[PBEsol] C40 niobium disilicide, (0001)-oriented surface, 6.6 Å thick film: WF = 4.14 eV [expt.: NbSi2 (P6222): work function = 4.2 eV]
[GFN1-xTB (tight binding)] germanium: Poisson's ratio (Voigt–Reuss–Hill average) = 0.296, polycrystalline longitudinal elastic wave velocity vl = 4.785 km/s, shear sound speed (polycrystalline) = 2.577 km/s, Debye temperature (elastic) = 295.4 K [expt.: Poisson's ratio = 0.278 (close to -s12/s11, cube-axis value), longitudinal speed of sound = 5.41 km/s, transverse speed of sound = 3.1 km/s (293 K), Debye temperature = 374 K (compiled low-temperature limit)]